Crystal & Space group & System & Functional & Result & measured \\
\hline
Mg$_{3}$SeTe$_{2}$ & I-4m2 & - & DFT (LDA) & θ$_{D}$ from elastic constants 203.5 K & - \\
Al$_{2}$Mg & Cmcm & - & EAM (force field) & relative energy E$_{rel}$ (reference: I4/mmm ordering) 0.143 meV per atom & - \\
Fe$_{8}$Ni$_{3}$Pt & P-3m1 & uniaxial strain ε = +1.5% along [0001] & SCAN & density of electronic states g(E) within roughly 0.4 eV on either side of the Fermi level 0.835 states/eV per atom; DOS spin polarization near E$_{F}$ -67.80 %; maximum atom-resolved spin moment 2.870 μB & - \\
rock-salt PbS & - & (001)-plane biaxial strain: +1.5% & DFT-r2SCAN & mean atomic volume 27 A^3/atom & unstrained PbS (Fm-3m): volume 26.15 Å³/atom (diffraction) \\
AlMo$_{2}$W & Ama2 & uniaxial strain ε = -1.2% along [001] & DFT-PBEsol & mean atomic volume 15 A^3/atom & - \\
Fe$_{2}$Ni$_{3}$Pt$_{3}$ & Pmmm & - & DFT-PBE & magnetization M 1.2 μB/atom & - \\
Si$_{4}$TaTi$_{2}$Zr & Pmmm & - & MS2 & theoretical bandgap energy 0.0 eV & - \\
Co$_{7}$Ge$_{6}$Zr$_{4}$ & Im-3m & - & DFT-PBE & a 7.881 angstrom; mass density 8.230 g/cc; average nearest-neighbor distance ⟨d$_{NN}$⟩ 2.521 angstrom; shortest Co nearest-neighbour distance 2.433 angstrom; longest Co–X distance (X = first-shell neighbor) 2.513 angstrom & - \\
cubic O$_{3}$PbTi & Pm-3m & starting symmetry: Pmmm & MACE-MPA-0 (machine-learned potential) & θ$_{D}$ from elastic constants 476.1 K & O3PbTi (P4mm): Debye temperature 337 K (polycrystal, calorimetric, specific heat) \\
Sr2TiNbO6 & P4/mmm & +0.8% uniaxial strain along [110] & optB88-vdW & density of electronic states g(E) within roughly 0.2 eV on either side of the Fermi level 0.197 states/eV per atom & - \\
GaAl6N7 & R3m & - & r²SCAN+D3(BJ) & electron effective mass 0.38 m_0 & - \\
GdH$_{6}$La & R-3m & - & DFT-PBE & mean atomic volume 10 A^3/atom & - \\